Simulation summary

When L10 FePt (P4/mmm) is calculated with EAM (force field), the shear modulus (VRH average) is 58.26 GPa, the E_Hill is 160.2 GPa, the elastic stiffness c11 is 318.3 GPa, the elastic stiffness c12 is 140.6 GPa, the elastic stiffness c13 is 193.7 GPa and the elastic stiffness c33 is 237.6 GPa.
We ran SevenNet-l3i5 (machine-learned potential) on rhombohedral CHfNbSi (R3m, rhombohedral) and found that its shear modulus (VRH average) is 81.28 GPa, its E_Hill is 210.4 GPa, its elastic stiffness c11 is 279.1 GPa, its elastic stiffness c12 is 99.51 GPa, its elastic stiffness c13 is 129.4 GPa and its elastic stiffness c33 is 260.3 GPa.
When rock-salt MgO is calculated with GGA-PBE, the shear modulus (VRH average) is 120.0 GPa, the E_Hill is 285.1 GPa, the elastic stiffness c11 is 275.1 GPa, the elastic stiffness c12 is 91.09 GPa and the elastic stiffness c44 is 143.3 GPa. As measured, it has a shear modulus of 130 GPa (periclase, 298 K), a Young's modulus of 300 GPa (cubic, polycrystal, 293 K), a C11 of 296 GPa (periclase, single crystal), a C12 of 95.1 GPa (periclase, single crystal, 298 K) and a C44 of 156 GPa (periclase, single crystal).
When Zr3Ge3N8 (R-3m) is calculated with PET-OMAD-S (machine-learned potential), the shear modulus (VRH average) is 111.5 GPa, the E_Hill is 283.8 GPa, the elastic stiffness c11 is 373.6 GPa, the elastic stiffness c12 is 128.9 GPa, the elastic stiffness c13 is 115.2 GPa and the elastic stiffness c33 is 409.5 GPa.
When WZ AsGa is calculated with GFN1-xTB (tight binding), the shear modulus (VRH average) is 29.52 GPa, the E_Hill is 75.08 GPa, the elastic stiffness c11 is 97.98 GPa, the elastic stiffness c12 is 37.31 GPa, the elastic stiffness c13 is 26.55 GPa and the elastic stiffness c33 is 117.0 GPa. In the lab, AsGa (F-43m) shows a shear modulus of 48.7 GPa. In the lab, AsGa (zincblende, F-43m) shows a Young's modulus of 120 GPa.
When β-InSe (P6_3/mmc, hexagonal) is calculated with DFT-LDA, the shear modulus (VRH average) is 16.53 GPa, the E_Hill is 42.74 GPa, the elastic stiffness c11 is 70.49 GPa, the elastic stiffness c12 is 25.51 GPa and the elastic stiffness c13 is 18.18 GPa.
We ran GFN1-xTB (tight binding) on rock-salt NV (Fm-3m, cubic) and found that its shear modulus (VRH average) is 46.52 GPa, its E_Hill is 127.1 GPa, its elastic stiffness c11 is 209.2 GPa, its elastic stiffness c12 is 133.2 GPa, its elastic stiffness c44 is 53.23 GPa and its polycrystalline Poisson's ratio ν (Hill average) is 0.366. Experimentally, it has a shear modulus of 159 GPa (isotropic average) and a Young's modulus of 380 GPa (cubic, 298 K). Experimentally, NV (Fm-3m) has a C12 of 135 GPa (film, line-focus acoustic microscopy) and a Poisson's ratio of 0.256 (film, VRH average of measured elastic constants). Experimentally, NV (cubic, Fm-3m) has a C11 of 537 GPa (epitaxial single-crystal film on MgO(001), 2.6 um thick, SAW velocity directional variation) and a C44 of 138 GPa (epitaxial single-crystal film on MgO(001), 1.2 um thick, SAW velocity directional variation).
When cubic O3SrZr (Pm-3m, cubic) is calculated with PET-OMAD-S (machine-learned potential), the shear modulus (VRH average) is 89.02 GPa, the E_Hill is 224.6 GPa, the elastic stiffness c11 is 327.9 GPa, the elastic stiffness c12 is 71.78 GPa, the elastic stiffness c44 is 69.55 GPa and the polycrystalline Poisson's ratio ν (Hill average) is 0.262. In the lab, O3SrZr (Pnma) shows a Poisson's ratio of 0.25. In the lab, O3SrZr (perovskite, Pnma) shows a Young's modulus of 170 GPa.
We ran PET-OMat-S (machine-learned potential) on tetragonal KMgSb (P4/nmm, tetragonal) (in the unit cell of KMgBi) and found that its shear modulus (VRH average) is 12.25 GPa, its E_Hill is 29.15 GPa, its elastic stiffness c11 is 41.21 GPa, its elastic stiffness c12 is 5.90 GPa, its elastic stiffness c13 is 8.10 GPa and its elastic stiffness c33 is 20.45 GPa.
We ran rigid-ion Morse (force field) on orthorhombic GeO8Zr3 (Cmmm, orthorhombic) and found that its shear modulus (VRH average) is 126.6 GPa, its E_Hill is 327.7 GPa, its polycrystalline Poisson's ratio ν (Hill average) is 0.294, its polycrystalline longitudinal sound velocity is 8.872 km s⁻¹, its transverse wave speed cT in a polycrystalline solid is 4.791 km s⁻¹ and its θD^el is 697.4 K.
We ran rigid-ion Morse (force field) on MgZnGe2O6 (R3) and found that its shear modulus (VRH average) is 89.69 GPa, its E_Hill is 232.4 GPa, its elastic stiffness c11 is 383.4 GPa, its elastic stiffness c12 is 147.9 GPa, its elastic stiffness c13 is 88.80 GPa and its elastic stiffness c33 is 309.1 GPa.
When rhombohedral GaMnOsPt (R3m, rhombohedral) is calculated with PET-OMat-S (machine-learned potential), the shear modulus (VRH average) is 71.56 GPa, the E_Hill is 192.1 GPa, the elastic stiffness c11 is 326.3 GPa, the elastic stiffness c12 is 153.4 GPa, the elastic stiffness c13 is 128.7 GPa and the elastic stiffness c33 is 352.5 GPa.